DFT results

With HSE06+D3(BJ), we obtain for Zn2TeCl2 (C2/m) an average DOS within approximately ±0.4 eV of the Fermi level of 0.082 states/eV per atom.
With r²SCAN, we obtain for NaGeO6I (P312, trigonal) (remark: without LO-TO splitting) a highest Γ-point phonon frequency of 720 cm-1.
Calculations on Ca3SeC3 (P-6m2, hexagonal) (+2% biaxial strain in the (0001) plane, other dimensions held) with DD-RSH-CAM yield a calculated band gap E_g of 2.4 eV.
Calculations on ordered In0.25Ga0.5Al0.25Sb (P-42m, tetragonal) with r²SCAN yield a calculated min. direct gap of 0.469 eV.
Calculations on monoclinic Cu2GeS3 (+1.5% biaxial strain in the (001) plane) with r²SCAN yield a cell volume per atom of 19 Å^3/atom.
With WC, we obtain for ordered BaSi0.5Ge0.5O3 (P21, monoclinic) (remark: doubtful: it includes the strain energy of another functional's geometry) a formation enthalpy of -2.8 eV atom⁻¹.
With r²SCAN, we obtain for Ga2MgSiO6 (I4/m, tetragonal) a mass per unit volume of 5.020 g/cm^3, a nearest-neighbor distance averaged over all atoms of 1.816 angstrom, a cell parameter a of 5.318 angstrom, a c-axis lattice parameter of 6.733 angstrom and an average Ga-site bond length (12 nearest neighbors) of 2.601 angstrom.
Calculations on intermetallic YZrFeAl3 (R3m, rhombohedral) with HSE (remark: doubtful) yield a cell volume per atom of 19 Å^3/atom.
With GGA-PBEsol, we obtain for intermetallic Ti5Ga (Cmmm, orthorhombic) (+1% uniaxial strain along [001]) a cell volume per atom of 16 Å^3/atom.
Calculations on hexagonal MoP (+1.2% shear strain between [11-20] and [0001]) with GGA-PBEsol (remark: without LO-TO splitting) yield a highest Γ-point phonon frequency of 422 cm-1. In the lab, unstrained MoP (P-6m2) shows a highest zone-centre phonon of 409 cm⁻¹ (single crystal, Raman at room temperature).
With MS-B86bl, we obtain for Mg3AlB8 (P6/mmm) a cell volume per atom of 9 Å^3/atom.
Calculations on LaBiO2Se (I4mm) with GGA-PBEsol yield a cell volume per atom of 19 Å^3/atom.
Calculations on lanthanum copper selenide (LaCuSe2) (R-3m, rhombohedral) with HSE yield a mass per unit volume of 4.437 g/cm^3, a nearest-neighbor distance averaged over all atoms of 2.450 angstrom, a cell parameter a of 4.566 angstrom, a c-axis lattice parameter of 22.41 angstrom and an average La-site bond length (6 nearest neighbors) of 3.021 angstrom. In the lab, LaCuSe2 (monoclinic, P21/c) shows a density of 6.65 g/cm³ (X-ray).
Calculations on rhenium aluminum silicide (ReAlSi) (P4/nmm, tetragonal) with GW (G₀W₀@r2SCAN) yield a calculated band gap E_g of 0.4 eV.
Calculations on SrCO3 (P21/m) with r²SCAN yield a formation enthalpy of -2.5 eV atom⁻¹. Measurements on SrCO3 (strontianite, Pnma) find a formation enthalpy of -1218.7 kJ/mol (298 K).
Calculations on cobalt bismuth sulfide (CoBiS) (Pmn21, orthorhombic) with r²SCAN yield a formation enthalpy of -0.2 eV atom⁻¹.